{"compound": "MgZnSe2", "space_group": "P3m1", "system": "+1% biaxial strain in the (0001) plane", "method": "HSE06@PBE", "calculated lowest direct band-gap energy E_dir [eV]": 2.568}
{"compound": "B2 ScAg", "method": "PBEsol", "unit-cell edge length a [angstrom]": 3.381, "density ρ [g/cc]": 6.568, "avg. NN distance rNN [angstrom]": 2.928, "measured": "a = 3.412 Å (diffraction)"}
{"compound": "ZrGeC₂", "space_group": "P3m1", "method": "PET-OMAD-S (machine-learned potential)", "lowest zone-center optical phonon frequency (negative if imaginary) [1/cm]": 106.3, "isotropic average of the lattice thermal conductivity tensor at 300 K [W/(m·K)]": 39.27, "phonon thermal conductivity perpendicular to the c-axis at 300 K [W/(m·K)]": 47.10, "c-axis lattice thermal conductivity at 300 K [W/(m·K)]": 23.59, "direction-averaged lattice contribution to the thermal conductivity at 300 K with every element isotopically pure [W/(m·K)]": 45.15}
{"compound": "C15 LaRh2", "space_group": "Fd-3m", "method": "r2SCAN", "ρ(300 K) [μΩ·cm]": 28.6}
{"compound": "cubic BAs", "space_group": "F-43m", "system": "+0.8% biaxial strain in the (111) plane", "method": "GFN1-xTB (tight binding)", "atomic volume [Å³/atom]": 13.2, "measured": "unstrained BAs (F-43m): volume 13.63 Å³/atom (diffraction)"}
{"compound": "TiWC", "space_group": "I-4m2", "method": "PET-OMAD-S (machine-learned potential)", "ΔHf [eV per atom]": -0.41}
{"compound": "tetragonal strontium carbide", "system": "+2% [110] uniaxial strain", "method": "r2SCAN", "calculated lowest direct band-gap energy E_dir [eV]": 2.794}
{"compound": "GaBNP", "space_group": "P3m1", "system": "+3% biaxial strain in the (0001) plane, other dimensions held", "method": "PBE", "hole conductivity effective mass (directional harmonic mean) [m₀]": 0.373}
{"compound": "wurtzite boron nitride", "system": "shear strain of +1.5% between the [1-100] and [0001] directions", "method": "PBEsol", "bulk elastic modulus [GPa]": 386, "measured": "unstrained BN (wurtzite, P63mc): bulk modulus 400 GPa (300 K)"}
{"compound": "α-titanium", "space_group": "P6₃/mmc", "method": "LDA", "electronic density of states near the Fermi level (within about 0.2 eV) [states/eV per atom]": 1.045, "average electron speed at the Fermi level [10⁵ m/s]": 2.625}
{"compound": "Al3PN2", "space_group": "I-4m2", "method": "PBEsol", "density ρ [g/cc]": 2.941, "avg. NN distance rNN [angstrom]": 2.000, "unit-cell edge length a [angstrom]": 3.384, "lattice constant c [angstrom]": 13.80, "⟨d⟩ from the N site to its 4 NNs [angstrom]": 1.949}
{"compound": "rock-salt sodium bromide", "space_group": "Fm-3m", "system": "-2% [001] uniaxial strain", "method": "HSE06@PBE", "calculated VBM–CBM gap [eV]": 5.35, "measured": "unstrained NaBr (Fm-3m): band gap 7.4 eV"}